DFT results

Calculations on Cu2TiO5 [Imma] with r2SCAN yield an atomic volume of 12 A^3/atom.

With r2SCAN, we obtain for TaMoO [P21/c] an atomic volume of 14 A^3/atom.

With r2SCAN, we obtain for monoclinic barium molybdenum sulfide (BaMoS₃) [#11] an atomic volume of 26 A^3/atom.

Calculations on orthorhombic molybdenum iridium germanide (Mo₄Ir₅Ge) [#63] with r2SCAN yield an atomic volume of 15 A^3/atom.

Calculations on Y2MgCo5Ni4 [R3m] with r2SCAN yield an atomic volume of 14 A^3/atom.

With r2SCAN, we obtain for Ti3Nb2Mn5 [I4/m] an atomic volume of 14 A^3/atom.

Experimentally, Li2AuBi (F-43m) has a volume of 18.38 Å³/atom (diffraction). With r2SCAN+D4, we obtain for orthorhombic Li-Au-Bi compound Li₂AuBi [#62] an atomic volume of 19 A^3/atom.

With r2SCAN, we obtain for Fe2SiO5 [I41/amd] an atomic volume of 11 A^3/atom.

Calculations on trigonal lanthanum oxide (La₄O₅) [#164] with r2SCAN+rVV10 yield an atomic volume of 19 A^3/atom.

In the lab, Be2C (Fm-3m) shows a volume of 6.77 Å³/atom (diffraction). Calculations on cubic beryllium carbide (Be₂C) [#225] with r2SCAN+rVV10 yield an atomic volume of 7 A^3/atom.

Calculations on Fe2PdS4 [Cm] with r2SCAN+rVV10 yield an atomic volume of 16 A^3/atom.

Calculations on tetragonal niobium germanide (Nb₃Ge₅) [#121] with r2SCAN yield an atomic volume of 17 A^3/atom.

As measured, MgAl2S4 (Pnma) has a volume of 19.10 Å³/atom (diffraction). Calculations on tetragonal magnesium aluminum sulfide (MgAl₂S₄) [#82] with r2SCANh yield an atomic volume of 22 A^3/atom.

Calculations on tetragonal spinel V₂CoO₄ with r2SCAN+U yield an atomic volume of 11 A^3/atom.

Calculations on monoclinic IrSb₂O₅ [#15] with r2SCAN+rVV10 yield an atomic volume of 12 A^3/atom.

Calculations on orthorhombic strontium nickel oxide (Sr₄NiO₅) [#59] with r2SCAN+U yield an atomic volume of 15 A^3/atom.